tetragonal PdF2 by DFT (r2SCAN) => atomic volume 13.5 Å^3/atom; vs experiment: volume 13.64 Å³/atom (diffraction)